In the lab, unstrained Hg2OI (C2/c) shows a volume of 25.21 Å³/atom (diffraction). Within DFT-LDA, aurivilliusite (Hg$_2$OI) (+0.8% uniaxial deformation along [100]) is found to have a cell volume per atom of 24.2 Å^3/atom. Within DFT-LDA, MgNiTe$_4$ (P2$_1$/c, #14) is found to have a computed energy band gap of 0.00 eV. CGeSi$_4$ (Imm2, #44) was studied in GGA-PBE, where its near-Fermi-level density of states (DOS, window half-width ≈ 0.2 eV) equals 0.068 states/eV per atom. SiGe (Imm2) (+0.5% biaxial strain in the (010) plane) was studied in GGA-PBEsol, where its hole eff. mass (directional harmonic avg.) equals 0.141 m0, its ΔE vs. the undeformed cell equals 0.557 meV/atom and its ⟨σ$_∥$⟩ (tension positive) equals 0.915 GPa. Within GGA-PBE, tetragonal La$_2$CoO$_4$ (I4/mmm, #139) (remark: doubtful) is found to have a degree of spin polarisation around E$_F$ of -61.92 %. Within DFT-LDA, Pb$_2$InNbO$_6$ (P4/mmm, #123) is found to have a cell volume per atom of 13.3 Å^3/atom. Within GGA-PBE, FeCoZnSi (F-43m) (at 6 GPa) is found to have a magnetic moment per atom of 0.87 Bohr magnetons per atom. LaRu2Ge2 (I4/mmm) was studied in GGA-PBEsol, where its ρ$_{0λ}$ along c equals 9.485 10⁻¹⁶ Ω m². Experimentally, ZnCr2S4 (Fd-3m) has a saturation moment per atom of 0.8571 μB (single crystal, in a saturating field, 1.5 K, pulsed-field magnetisation). spinel ZnCr$_2$S$_4$ (Fd$\bar{3}$m, #227) was studied in DFT-LDA, where its magnetic moment per atom equals 0.85 Bohr magnetons per atom. A sheet of SnO was studied in HSE, where its computed direct gap E$_g$,dir equals 3.767 eV. Cs2AgBiF6 (Fm-3m) was studied in MACE-MPA-0 (machine-learned potential) (remark: without LO-TO splitting), where its highest optical phonon frequency at Γ equals 422 cm^-1. Within PBE0@PBE, a free-standing 2D crystal of ordered WSe$_{1.5}$Te$_{0.5}$ (+1.5% in-plane uniaxial strain perpendicular to the shortest lattice vector) (remark: doubtful) is found to have an electron affinity χ of 3.29 eV. Within GGA-PBEsol, PtPd$_2$NiSi$_4$ (Pm, #6) (+3% (001) biaxial strain) is found to have a cell volume per atom of 14.4 Å^3/atom. Cd$_3$B$_2$Pb$_3$C$_2$ (P$\bar{6}$m2, #187) (at 12 GPa) was studied in GGA-PBE, where its length of lattice vector a equals 3.825 Å, its lattice parameter c equals 13.83 Å, its mass per unit volume equals 9.519 g/cc, its mean distance to the closest neighbouring atom equals 2.319 Å, its smallest first-neighbour distance of lead equals 2.208 Å and its maximum distance from Pb to its first-shell neighbors equals 2.481 Å. Experiment gives Ru (P63/mmc) a volume of 13.55 Å³/atom (diffraction). Within r²SCAN, hexagonal close-packed Ru is found to have a cell volume per atom of 13.5 Å^3/atom. Cr$_4$MoN$_5$ (R$\bar{3}$m, #166) was studied in MACE-MPA-0 (machine-learned potential), where its formation energy from the elements equals -0.35 eV atom⁻¹. ordered In$_{0.2}$Ga$_{0.4}$Al$_{0.4}$P (Imm2, #44) (-2.4% (010) biaxial strain) was studied in HSE, where its computed direct gap E$_g$,dir equals 1.834 eV. Within PBE0@PBE, ordered Hf$_{0.5}$Zr$_{0.5}$O$_2$ (Pmmn, #59) (-1.5% (001) biaxial strain) is found to have a computed energy band gap of 7.10 eV. hexagonal InGaO$_3$ (P6$_3$/mmc, #194) (-4.5% biaxial (11$\bar{2}$0) strain at constant perpendicular cell length) was studied in PET-OMat-S (machine-learned potential), where its ΔE vs. the undeformed cell equals 62.19 meV/atom and its ⟨σ$_∥$⟩ (tension positive) equals -20.33 GPa. Within PET-OMAD-S (machine-learned potential), Ag2Hg (P-6m2) is found to have a cell volume per atom of 18.3 Å^3/atom. Within DFT-LDA, PtNiSi (F$\bar{4}$3m, #216) (at 5 GPa) is found to have a minimum optical phonon frequency ω$_{min}$ at the Γ point (imaginary modes negative) of 209.6 cm^-1. FeNiB (Ima2, #46) (-1.2% uniaxial deformation along [010]) was studied in GGA-PBEsol, where its near-Fermi-level density of states (DOS, window half-width ≈ 0.2 eV) equals 0.789 states/eV per atom, its degree of spin polarisation around E$_F$ equals -33.97 %, its maximum local spin moment equals 1.789 μ_B, its ΔE vs. the undeformed cell equals 1.246 meV/atom and its longitudinal stress in uniaxial tension (+) or compression (−) equals -3.893 GPa. LaPdAl3 (I4mm) was studied in GGA-PBE, where its formation energy from the elements equals -0.71 eV atom⁻¹. Within DFT-LDA, HfSnO$_4$ (Cmmm, #65) is found to have a formation energy from the elements of -2.94 eV atom⁻¹.